compound	symmetry	system	theory	remark	result	experimental value
CsScTe2	P6_3/mmc	-	PBEsol	-	hole mass (harmonic mean over directions) 0.327 m_e; shear modulus (Hill average) 18.49 GPa; Young's modulus (Hill average) 46.50 GPa; elastic constant C11 51.19 GPa; elastic constant C12 19.94 GPa	-
InSeBr	P3m1	-	vdW-DF3-opt1	-	volume 27.8 Å³/atom	-
Pt3Pd4	R3	constrained to the Pt3Ni4 lattice	AM05	-	calculated band gap 0.00 eV	-
In5AlN4Sb2	Pmm2	-	PBEsol	-	volume 19.3 Å³/atom	-
CH5NS2	Pc	under 4 GPa	r2SCAN+D3(BJ)	-	calculated smallest direct gap 1.478 eV	-
Na2MnSnO4	P2/m	FM	PBEsol	-	volume 11.9 Å³/atom	-
MnOs6Ga	P-6m2	-	HISS	-	volume 13.3 Å³/atom	-
Zr2AgAuHg4	Amm2	-	MACE-MPA-0 (machine-learned potential)	doubtful: it relaxed to a cell whose proportions differ from the given one's by over 8%	formation energy -0.13 eV/atom	-
wurtzite ZnPo	-	+1% biaxial strain parallel to (0001)	PBEsol	-	volume 31.4 Å³/atom	unstrained ZnPo (F-43m): volume 31.39 Å³/atom (diffraction)
In4AlSb5	Cm	-	r2SCAN	-	volume 34.0 Å³/atom	-
Ni3Au2AgSb2	Amm2	-	PET-OMat-S (machine-learned potential)	-	lowest optical phonon at the zone centre (negative if imaginary) 24.13 cm⁻¹	-
chalcopyrite MgSiAs2	-	+1.5% [100]/[001] shear strain	PBEsol+D3	-	calculated band gap 1.24 eV	unstrained MgSiAs2 (I-42d): band gap 1.83 eV
Sr4RhAg3	R-3m	-	r2SCAN+rVV10	-	density of states within about 0.2 eV of the Fermi level 0.529 states/eV per atom	-
Pb5CdSe3Te3	P3m1	-	GFN1-xTB (tight binding)	-	elastic constant C44 36.99 GPa; Poisson's ratio (Hill average) 0.350; longitudinal speed of sound in a polycrystal 3.498 km/s; transverse speed of sound in a polycrystal 1.679 km/s; elastic Debye temperature 185.3 K	-
BaAg2Si	P6_3/mmc	-	r2SCAN	-	volume 25.3 Å³/atom	-
Cd2NiO3	P-3m1	-	LDA	-	density of states within about 0.2 eV of the Fermi level 0.240 states/eV per atom; spin polarisation near the Fermi level 32.97 %; largest spin moment on one atom 1.442 μB	-
Al4B2N4AsP	Cm	-	r2SCAN+D3(BJ)-ATM	-	static dielectric constant 10.4	-
H8P2ClF	F-43m	-	DSH	-	calculated band gap 7.90 eV	-
MoIr	Pmma	-	PBEsol	-	formation energy -0.32 eV/atom	-
Ba2GaNbO6	Fm-3m	-	HSE06	-	calculated smallest direct gap 4.959 eV	-
Sn2S3Se	C2/m	+2% biaxial strain parallel to (001)	HSE06+D3(BJ)	-	calculated smallest direct gap 1.700 eV	-
K5AgO2Po	P4/mmm	-	HISS	-	elastic Debye temperature 191.9 K	-
Zr2V2S7Se	Cm	on the lattice of Zr2Sn2S7Se	r2SCAN	-	net magnetic moment 0.17 μB/atom	-
Zr5In2Cd	I4/mmm	-	TM	-	density of states within about 0.2 eV of the Fermi level 0.849 states/eV per atom	-